r2SCAN meta-GGA predicts that LaPd2Al3 (P6/mmm) has a volume of 19 Å3/atom. Experiment gives it a volume of 18.51 Å³/atom (diffraction).
r2SCAN+D3(BJ) predicts that Al₃InO₄Cl₄ (Fmm2) has a theoretical E_gap of 5.0 eV.
TPSS predicts that HfZrTaNb₅S₁₂ (P1) (remark: doubtful: it includes the strain energy of another functional's geometry) has a heat of formation of -1.1 eV atom⁻¹.
DFT (PBEsol) predicts that Al₅P₂As₂Sb (R3m) has a heat of formation of -0.4 eV atom⁻¹.
HSE03 gives Ti₄W (I4/m) a volume of 17 Å3/atom.
DFT (PBEsol) predicts that Ge2O3 (P21/c) has a frequency of the lowest Γ-point optical mode (negative values denote imaginary frequencies) of 92.97 1/cm, a mean clamped-ion dielectric constant of 6.097 and a n_avg (long-wavelength limit, mean over directions) of 2.469.
PET-MAD-S 1.6 (machine-learned potential) predicts that Cs₂KRhCl₆ (Fm-3m) has an incompressibility of 21 GPa.
mBEEF gives YScInN₃ (Imm2) a heat of formation of -1.2 eV atom⁻¹.
DFT-LDA predicts that γ′-TiCo₃ (under biaxial strain of -2.4% in the (111) plane) has an electronic density of states near the Fermi level (within about 0.2 eV) of 1.250 states/eV per atom, an average electron speed at the Fermi level of 2.557 10⁵ m/s, a largest single-site spin moment (m_max) of 0.000 μB, a strain-induced change in total energy of 23.92 meV atom⁻¹ and a ⟨σ∥⟩ (tension positive) of -15.78 GPa.
DFT-LDA predicts that Nb2Ni (I4/mcm) (+1.6% biaxial strain in the (100) plane) has an electronic density of states near the Fermi level (within about 0.2 eV) of 1.220 states/eV per atom.
DFT (PBEsol) predicts that SrSnTe₂ (R-3m) (remark: doubtful) has a mean clamped-ion dielectric constant of 11.69, an orientation-averaged phonon thermal conductivity at 300 K of 2.703 W/m-K, a κL perpendicular to c at 300 K of 2.556 W/m-K, a c-axis lattice thermal conductivity at 300 K of 2.998 W/m-K, an average lattice thermal conductivity of the isotopically pure crystal at 300 K of 2.737 W/m-K and a n_avg (long-wavelength limit, mean over directions) of 3.420.
vdW-DF-cx gives BaSiF6 (Fm-3m) a Poisson's ratio (Hill) of 0.353.
HSE06 hybrid DFT predicts that Si₅GeSn₄ (I-4m2) (external pressure of 4 GPa) has a volume of 25 Å3/atom.
r2SCAN+D3(BJ)-ATM+SOC predicts that Ba4PBr5 (Immm) has a theoretical E_gap of 1.8 eV.
DFT (PBEsol) predicts that AlGa₃P₃As (Pm) has a heat of formation of -0.4 eV atom⁻¹.
DFT (PBEsol) gives VAu (P4/nmm) an electronic density of states near the Fermi level (within about 0.2 eV) of 1.164 states/eV per atom, an average electron speed at the Fermi level of 2.368 10⁵ m/s, a spin polarization near EF of 10.10 % and a largest single-site spin moment (m_max) of 0.345 μB.
r2SCAN meta-GGA predicts that Pb₄CdS₄Se (R3m) has a heat of formation of -0.7 eV atom⁻¹.
r2SCAN meta-GGA predicts that La₂NiRhGe₆ (Amm2) has an electronic density of states near the Fermi level (within about 0.4 eV) of 0.309 states/eV per atom, a maximum phonon frequency at Γ (simulation cell) of 256.7 1/cm and a mixing enthalpy with respect to I4mm LaRhGe₃ and I4mm LaNiGe₃ of -1.287 meV atom⁻¹.
DFT (PBEsol) gives C40 CrSi2 (P6222) (-2% biaxial strain in the (0001) plane) a volume of 11 Å3/atom. Measurements on unstrained CrSi2 (P6422) find a volume of 12.02 Å³/atom (diffraction).
r2SCAN+D3(BJ) gives Zn₆TiO₈ (Fm-3m) a theoretical E_gap of 2.2 eV.
OFR2 gives ZrGe (zirconium monogermanide) (Cmcm) (under biaxial strain of -1.5% in the (001) plane) a volume of 18 Å3/atom.
r2SCAN+rVV10 predicts that MoWTe₄ (P-3m1) (superlattice, 2/2 stacking) (remark: doubtful) has a c-axis lattice thermal conductivity at 300 K of 1.121 W/m-K.
r2SCAN meta-GGA predicts that LaSeS (Cm) has a mass per unit volume of 4.895 g cm⁻³, a nearest-neighbor distance averaged over all atoms of 2.671 Å, a unit cell dimension a of 14.86 Å, a length of lattice vector b of 4.294 Å, a length of lattice vector c of 5.757 Å and a lattice angle β of the conventional cell of 112.6 deg.
DFT (PBEsol) predicts that CuInSb (Fmmm) has an electronic density of states near the Fermi level (within about 0.2 eV) of 0.373 states/eV per atom, an unscreened plasma energy averaged over polarisation directions of 7.457 eV and a ρ × λ (directional average) of 9.759 10⁻¹⁶ Ω m².